First-principles data

Compound, Symmetry, Functional, Remark, ΔEf [eV atom⁻¹], measured
Hf4CN3, Pm-3m, PET-OMAD-S (machine-learned potential), -, -1.76, -
MgSn5O6, Pmm2, PBE+D3(BJ), -, -1.51, -
HP3-SiS2, -, SevenNet-0 (machine-learned potential), -, -0.64, "SiS2 (Ibam): formation enthalpy = -250 kJ/mol (298 K, thermochemical tables)"
Pb3ZrTiSnO9, Pm, LDA, doubtful: it includes the strain energy of another functional's geometry, -2.37, -
TiVSi4, P2/c, GGA-PBEsol, doubtful: it includes the strain energy of another functional's geometry, -0.61, -
OsFe2NiB4, Pm, PET-OMat-S (machine-learned potential), -, -0.23, -
Si4GeC3, P3m1, GGA-PBEsol, -, 0.06, -
LaLuO3, P21/m, GGA-PBE, -, -3.43, -
Sc3In2GaN6, C2/m, GGA-PBEsol, -, -0.95, -
Ge4Bi3SbTe10, Pm, optB88-vdW, doubtful: it includes the strain energy of another functional's geometry, -0.10, -
Si3C2Sn, P3m1, r²SCAN, -, 0.53, -
BaSrF2I2, P21/m, SevenNet-0 (machine-learned potential), -, -2.91, -